Simulation summary

Calculations on matlockite (PbFCl) in P4/nmm, No. 129 (at 2 GPa) with GGA-PBEsol yield a volumetric strain of -3.100 %.

With r²SCAN, we obtain for indium(III) nitride in F-43m, No. 216 (-3% equibiaxial strain in (001)) a strain energy per atom of 13.46 meV/atom and a mean in-plane stress σ_∥ (positive = tensile) of -4.635 GPa.

With GGA-PBEsol, we obtain for CsRbSnF6 in P3m1, No. 156 (+2% biaxial strain parallel to (10-10), zero out-of-plane strain) a strain energy per atom of 0.996 meV/atom and a mean in-plane stress σ_∥ (positive = tensile) of 0.929 GPa.

With r²SCAN, we obtain for zinc-blende SnC in F-43m (remark: doubtful: it includes the strain energy of another functional's geometry) a relative energy vs. the Imm2 polymorph of -347.9 meV/atom.

With GGA-PBEsol, we obtain for δ-molybdenum mononitride in P6_3mc, No. 186 a V/N of 10 Å3/atom. Experiment gives MoN (P63mc) a volume of 10.01 Å³/atom (diffraction).

Calculations on GaB6As5Sb2 in R3m with PET-MAD-S 1.6 (machine-learned potential) yield a bulk modulus K of 110 GPa.

Calculations on an ultrathin sheet of molybdenum disulphide (in-plane ε_xx = ε_yy = +1%) with MACE-MPA-0+D3(BJ) (machine-learned potential) yield a strain energy per atom of 2.739 meV/atom and an average in-plane stress σ_2D (+ tensile, − compressive) of 1.402 N/m.

With optB88-vdW, we obtain for NbReS2Se2 in R3m a formation enthalpy of -0.7 eV per atom.

With r²SCAN, we obtain for Ti5Al2C3 MAX phase a V/N of 13 Å3/atom.

With MACE-MPA-0 (machine-learned potential), we obtain for Ge5C3 in P-43m, No. 215 a lowest zone-center optical phonon frequency (negative if imaginary) of 118.2 cm-1.

Calculations on D022 titanium trialuminide with PET-OMat-S (machine-learned potential) yield a V/N of 16 Å3/atom.

Calculations on In2SbAs in P-4m2 (+3% uniaxial strain along [001]) with MACE-MPA-0 (machine-learned potential) yield a strain energy per atom of 2.678 meV/atom and a σ_uniaxial (tensile > 0) of 0.902 GPa.